DFT results

Al3P2As (1 0 0) surface (I-4m2, No. 119), 7.9 Å slab | PBEsol | ionization potential 5.57 eV
rhombohedral LaGaO3 (R-3c) | MACE-MPA-0 (machine-learned potential) | volume 12.1 A^3/atom [observed: volume 11.91 Å³/atom (diffraction)]
ordered Mg0.75Zn0.25Se0.5S0.5 (Cm, No. 8) | PBE | volume 24.2 A^3/atom
Ga3Al2Sb5 (Imm2), (100) surface, 8.7 Å film | r2SCAN | mean nearest-neighbour distance 2.648 angstrom | geometric slab thickness excluding atomic radii 7.134 angstrom | shortest nearest-neighbor distance 2.630 angstrom
WMoPt3Al7 (P312), Ga substituting for Pt (site 2 of 3), 11.1% Ga | PBE | density of states N(E) averaged over approximately E_F ± 0.4 eV 0.492 states/eV per atom
CdMnCl4 (P2/m, No. 10), 2D form, 1 ML | r²SCAN+rVV10 | maximum atom-resolved spin moment 4.535 Bohr magnetons
BaSrNiAsO6 (F-43m, No. 216), neutral Ba vacancy (V(Ba)), 40-atom cell, chemical potentials of the pure elements | PBEsol | formation energy E_f 8.84 eV
BeGeAs2 (11-20) surface (P3m1, No. 156), 3.8 Å slab | PBE | ionization potential 5.55 eV
Al2PAs (Pmn21), (100) surface, 7.9 Å film | PBEsol | mean nearest-neighbour distance 2.367 angstrom | geometric slab thickness excluding atomic radii 6.517 angstrom | shortest nearest-neighbor distance 2.331 angstrom
Cu3Al4 (C2/m), (100) surface, 13.0 Å film | PBE | γ_surf 1.02 J m-2
MoSTe (Cm, No. 8), 2D form, number of layers: 2 | PBE0@PBE | ionization potential 5.48 eV
VOCl (vanadium(III) oxychloride) (Pmmn, No. 59), 2D form, number of layers: 2 | RPBE | calculated VBM–CBM gap 0.00 eV [observed: bulk VOCl (Pmmn): band gap 2.0 eV]
ordered GaSe0.75S0.25, 2D form | r2SCAN | lattice constant a 3.723 angstrom | lattice parameter b 6.446 angstrom | thickness between the outermost atoms 4.796 angstrom
Ni2GeSi (P21), (100) surface, 13.6 Å film | RPBE | density of states N(E) averaged over approximately E_F ± 0.2 eV 0.377 states/eV per atom
ordered Cd0.5Zn0.5O (11-20) surface (P3m1, No. 156), 8.4 Å slab | r2SCAN | ionization potential 5.79 eV
K2Au3 (Immm) | PBE | density of states N(E) averaged over approximately E_F ± 0.2 eV 0.210 states/eV per atom